r2SCAN meta-GGA run on CaNi5 in P6/mmm finished: DOS near E_F (about ±0.4 eV) = 1.035 states/eV per atom, spin polarisation of the electronic states near the Fermi level = -65.46 %, maximum spin magnetic moment on a single atom = 0.607 μB
DFT (PBEsol) run on orthorhombic Cs4Mg2Pb2As3P in Fmm2 finished: enthalpy of formation = -0.40 eV/atom
r2SCAN+SOC run on triclinic Hf4TaSe10 in P-1, Nb on the Hf site (NbHf) (site 1 of 2), on 1 of 8 sublattice sites finished: DOS near E_F (about ±0.4 eV) = 0.323 states/eV per atom
r2SCAN meta-GGA run on monoclinic La6GeSe5 in C2/m, (010) face, 19.3-Å-thick slab finished: surface energy per unit area = 0.86 J/m2
HSE06 hybrid DFT run on hexagonal Mg3RuPd2Ge3 in P-62m finished: DOS near E_F (about ±0.4 eV) = 0.348 states/eV per atom
DFT (PBEsol) run on Ta7Mo in R-3m finished: DOS near E_F (about ±0.2 eV) = 1.110 states/eV per atom, Voigt–Reuss–Hill shear modulus = 71.46 GPa, Young's modulus (Voigt–Reuss–Hill average) = 193.1 GPa, elastic constant C11 = 309.5 GPa, elastic constant C12 = 175.8 GPa, elastic constant C13 = 164.1 GPa
DFT-LDA run on tetragonal BaIn2Te4 in P4/nbm, (101) face, 10.9-Å-thick slab finished: ionization energy = 5.29 eV
r2SCAN meta-GGA run on trigonal Al2BP2As in P3m1, Pb on the Al site (PbAl) (site 4 of 4), on 1 of 16 sublattice sites finished: substitution energy E_sub = 3.14 eV
r2SCAN meta-GGA run on tetragonal KMg4Bi3 in P4/mmm, neutral Bi vacancy defect (VBi) (4-fold site), 32 atoms per supercell finished: average outward relaxation of the first-neighbor shell around the defect = -0.145 Å, max. displacement of host atoms = 0.146 Å
DFT (PBEsol) run on monoclinic ordered Mg0.5Hg0.5Se in Cm finished: Voigt–Reuss–Hill shear modulus = 14.45 GPa, Young's modulus (Voigt–Reuss–Hill average) = 39.45 GPa, polycrystalline Poisson's ratio ν (Hill average) = 0.365, v_L (polycrystal) = 3.432 km/s, S-wave velocity of the polycrystalline material = 1.581 km/s, Debye temperature Θ_D from the average sound velocity = 175.7 K
vdW-DF3-opt1 run on LaAg2Zn in R-3m, neutral Zn-on-La antisite, 32-atom cell, from the pure elements (remark: doubtful: it includes the strain energy of another functional's geometry) finished: formation enthalpy = 2.07 eV
GAM run on cubic Y3Ni6Al2 in Im-3m, Zr on the Y site (ZrY), on 1 of 12 sublattice sites finished: DOS near E_F (about ±0.4 eV) = 0.667 states/eV per atom
DFT (PBEsol) run on trigonal Sc3ZnAl3Ge2 in P31m, neutral Al self-interstitial (Al_i), 27 atoms per supercell finished: DOS near E_F (about ±0.4 eV) = 0.469 states/eV per atom
DD-PBE0 run on monoclinic Cd3HgZn2Se6 in Cm, neutral Cd vacancy defect (VCd) (site 2 of 3), 36 atoms per supercell finished: calculated largest gap near E_F = 0.846 eV, maximum spin magnetic moment on a single atom = 0.180 μB
LC-ωPBE run on monoclinic Ra2CaBi2 in Cc, Sr on the Ra site (SrRa) (5-fold site), on 1 of 12 sublattice sites finished: calculated largest gap near E_F = 5.008 eV, calculated energy gap between occupied and unoccupied states = 5.008 eV
r2SCAN meta-GGA run on orthorhombic ordered ZrIn0.5Al0.5 in Pmmm, (110) face, 10.0-Å-thick slab finished: DOS near E_F (about ±0.2 eV) = 0.859 states/eV per atom
rVV10 run on trigonal RhTeBr in P3m1, two-dimensional (2D) nanosheet, 4-layer stack (remark: doubtful) finished: WF = 4.20 eV
MS-B86bl run on VMo in P4/nmm, (110) surface, 10.8 Å film (remark: doubtful: it includes the strain energy of another functional's geometry) finished: surface energy per unit area = 2.90 J/m2
rigid-ion Morse (force field) run on BaAl2O4 in P21/m finished: atomic volume = 11.8 Å³ per atom; vs experiment: BaAl2O4 (P6322): volume 14.88 Å³/atom (diffraction)
rev-vdW-DF2 run on CoPt2Ge4 in C2/m, (110) surface, 9.5 Å film finished: DOS near E_F (about ±0.2 eV) = 0.426 states/eV per atom
HSE06 hybrid DFT run on tetragonal CdIn2SiAs4 in I-42m, neutral Cd on the In site (CdIn), 32 atoms per supercell finished: calculated largest gap near E_F = 0.895 eV, calculated energy gap between occupied and unoccupied states = 0.000 eV
DFT (PBEsol) run on orthorhombic CrRu3 in Pmmn finished: enthalpy of formation = 0.01 eV/atom
r2SCAN+D4 run on MgCd2Hg2S5 in I-4m2 finished: electron band mass = 0.14 m0
r2SCAN meta-GGA run on monoclinic CaMg8Al4 in C2/m finished: DOS near E_F (about ±0.4 eV) = 0.370 states/eV per atom